Computed values

In the lab, unstrained CuNbO3 (C2/m) shows a band gap of 2.0 eV. When monoclinic CuNbO3 (C2/m, No. 12) (+0.8% biaxial strain parallel to (001)) is calculated with DD-r2SCANH, the theoretical band gap is 2.44 eV.
When KLiBe2Sb2 (P-3m1) is calculated with MN12-SX, the theoretical band gap is 1.54 eV.
When monoclinic Ca4H6BrCl (C2/m, No. 12) (+1.5% biaxial strain parallel to (010)) is calculated with DD-RSH-CAM, the theoretical band gap is 3.40 eV.
When Sc3Ru2Cu (P4/mmm) is calculated with HSE12, the theoretical band gap is 0.00 eV.
When rhombohedral Ba3SeO6 (R-3, No. 148) is calculated with rev-vdW-DF2, the theoretical band gap is 2.81 eV.
We ran DFT (r2SCAN) on trigonal magnesium orthotitanate (P-3m1, No. 164) (shear strain of +1.5% between the [1-100] and [0001] directions) and found that its theoretical band gap is 4.90 eV.
We ran DFT-PBEsol on GaAl5P5As (Cm) (-1% biaxial strain in the (001) plane) and found that its theoretical band gap is 1.22 eV.
We ran M06 on orthorhombic barium hafnium sulfide (Cmmm, No. 65) and found that its theoretical band gap is 2.46 eV.
We ran N12 on monoclinic magnesium metavanadate (C2/m, No. 12) and found that its theoretical band gap is 2.50 eV.
When monoclinic Cs3RbLi2P2 (Pm, No. 6) is calculated with hybrid DFT (HSE06), the theoretical band gap is 1.60 eV.
Measurements on BeTe (F-43m) find a band gap of 2.8 eV. We ran hybrid DFT (HSE06) on rock-salt beryllium telluride and found that its theoretical band gap is 0.00 eV.
When orthorhombic barium hydride is calculated with hybrid DFT (HSE06), the theoretical band gap is 3.78 eV.
When cubic RhAsSe (P213, No. 198) is calculated with DFT (LDA), the theoretical band gap is 0.93 eV.
When tetragonal Ti2Bi (I4/mmm, No. 139) (+2% biaxial strain parallel to (100)) is calculated with DFT-PBEsol, the theoretical band gap is 0.00 eV.
Measurements on In0.25Ga0.75N (alloy, wurtzite, P63mc) find a band gap of 2.71 eV (film, spectroscopic ellipsometry). When orthorhombic InGa3N4 (Amm2, No. 38) (-2% biaxial strain parallel to (001)) is calculated with WC, the theoretical band gap is 0.80 eV.
When triclinic Ag4Sn2Se3STe2 (P1, No. 1) is calculated with evGW@r2SCAN, the theoretical band gap is 0.61 eV.
When Sr4SnTe5 (I4/mmm) (-0.75% uniaxial strain along [001]) is calculated with DFT (r2SCAN), the theoretical band gap is 1.06 eV.
When trigonal In5AlP4As2 (P3m1, No. 156) is calculated with r2SCAN+D4, the theoretical band gap is 0.80 eV.
When rhombohedral Nb2Mo3 (R-3m, No. 166) (at 2 GPa) is calculated with DFT-PBEsol, the theoretical band gap is 0.00 eV.
We ran CAM-B3LYP+SOC on monoclinic Sr2Ca2Zn2P2BiSb (Cm, No. 8) and found that its theoretical band gap is 2.86 eV.
We ran DD-RSH-CAM on trigonal rubidium indium molybdate (P-3m1, No. 164) and found that its theoretical band gap is 8.31 eV.
We ran TPSSh on monoclinic Sb2STeSe (P2/m, No. 10) (remark: doubtful: the gap is so narrow that the bands may be crossed or inverted) and found that its theoretical band gap is 0.14 eV.
We ran WC on trigonal BaMg2SbBi (P3m1, No. 156) and found that its theoretical band gap is 1.03 eV.
When tetragonal Ca2AlBiO6 (I4/m, No. 87) is calculated with DFT (r2SCAN), the theoretical band gap is 2.00 eV.